At the GGA-PBEsol level, a (11-20) slab of rhombohedral ordered Sn0.25Si0.25Ge0.5 (R3m, rhombohedral) (H-terminated 4.1 Å slab) shows a theoretical bandgap of 1.8 eV.
According to MS2, trigonal ordered GaTe0.5Se0.5 (P-3m1, trigonal) has a theoretical bandgap of 0.7 eV. When GaTe0.5Se0.5 (alloy, monoclinic, C2/m) is measured, the band gap is 1.8 eV (nanostructure, photoluminescence).
According to GFN1-xTB (tight binding), SnSi4C5 (Cm) has a theoretical bandgap of 1.6 eV.
According to PW91, a (001) slab of monoclinic Sn4Ni3 (C2/m, monoclinic) (15.3 Å slab) has a theoretical bandgap of 0.0 eV. As measured, bulk Sn4Ni3 (C2/m) has a band gap of 0 eV (metallic, no gap).
At the HSE06@PBE level, a sheet of In3GaS4 (Cm) (1 layer) shows a theoretical bandgap of 2.6 eV.
According to HSE06@PBE, a (10-10) slab of wurtzite MgTe (12.0 Å slab) has a theoretical bandgap of 3.2 eV. Measurements on bulk MgTe (β, wurtzite, P63mc) find a band gap of 3.49 eV (direct).
At the GGA-PBEsol level, the (100) surface of HfTiGe2Si2 (C2) (8.8 Å film) shows a theoretical bandgap of 0.0 eV.
At the WC level, Ni3Cu2Al5 (P4/mmm) shows a theoretical bandgap of 0.0 eV.
At the HSE06@PBE level, Sb2Se2Te (R3m) (remark: doubtful: the step to a band edge, which was taken from another method's bands, may not hold here) shows a theoretical bandgap of 0.2 eV.
According to revTPSS, Janus SnSSe (P3m1, trigonal) has a theoretical bandgap of 0.8 eV. Experiment gives SnSSe (alloy, P-3m1) a band gap of 1.59 eV (nanostructure, diffuse reflectance).
According to mBJ, trigonal Ge3N4 (P31c, trigonal) has a theoretical bandgap of 4.0 eV.
At the LDA level, a (11-20) slab of rhombohedral B2NP (R3m, rhombohedral) (5.8 Å slab) shows a theoretical bandgap of 1.1 eV.